In2Al3PAs4 (space group Imm2), (001) biaxial strain, ε = +3% | WC | volume per atom 25.4 Å³/atom
Cu3AuAg6 (space group C2) | EAM (force field) | volume per atom 15.7 Å³/atom
Sr2LuInTe4 (space group P2/m), P2/m-ordered, unlike-pair fraction 46% | DFT-r2SCAN | volume per atom 34.9 Å³/atom
thortveitite-type In2Ge2O7 (space group C2/m) | MACE-MPA-0 (machine-learned potential) | volume per atom 13.5 Å³/atom; vs experimental value: volume 12.73 Å³/atom (300 K, diffraction)
CrN (space group P63/mmc) | DFT-r2SCAN | volume per atom 8.0 Å³/atom; vs experimental value: CrN (Fm-3m): volume 8.92 Å³/atom (diffraction)
Sr3CaCd4O8 (space group Pm) | DFT-r2SCAN | volume per atom 14.9 Å³/atom
tetragonal SrZrO3 (space group I4/mcm) | PET-MAD-S 1.6 (machine-learned potential) | volume per atom 13.9 Å³/atom; vs experimental value: SrZrO3 (Pnma): volume 13.79 Å³/atom (diffraction)
V4WCr3N4 (space group Amm2) | DFT-r2SCAN | volume per atom 10.0 Å³/atom